| formula | method | mean atomic volume [Å³ per atom] | measured |
|---|---|---|---|
| lanarkite (Pb₂SO₅) | SCAN | 15.3 | volume = 15.39 Å³/atom (diffraction) |